1. Al3GaO6 (space group Cm), -4.5% biaxial strain in the (010) plane, other dimensions held: LDA effective mass of electrons 0.38 m0
2. ordered CuBr0.75Cl0.25 (space group Pm-3m): revPBE (remark: doubtful: the gap is so narrow that the bands may be crossed or inverted) calculated minimum direct band gap 1.230 eV
3. low quartz (silicon dioxide), +2% biaxial strain in the (0001) plane, other dimensions held: BKS (force field) softest optical mode frequency at q = 0 (negative if unstable) 157.9 1/cm
4. Rh4PbAs (space group R-3m): GGA-PBEsol D_calc 11.21 g/cc, average nearest-neighbor distance 2.459 angstrom, unit cell dimension a 4.105 angstrom, unit-cell edge length c 21.11 angstrom, average of the 8 shortest interatomic distances from the Pb site 2.661 angstrom
5. γ-silicon nitride (space group Fd-3m), +1.5% biaxial strain in the (001) plane: r²SCAN cell volume per atom 8.4 Å³ per atom [lab value: unstrained Si3N4 (P63/m): volume 10.39 Å³/atom (150 K, diffraction)]
6. CaAgGe (space group P-62m), +1.5% biaxial strain in the (0001) plane: SevenNet-l3i5 (machine-learned potential) cell volume per atom 22.3 Å³ per atom
7. Co3Pt2Cu3 (space group P4mm), -3% biaxial strain in the (001) plane: EAM (force field) cell volume per atom 11.6 Å³ per atom
8. ordered K0.5Na0.5TaS3 (space group P4/mmm), at 2 GPa: r²SCAN+D3(BJ) calculated Eg 0.00 eV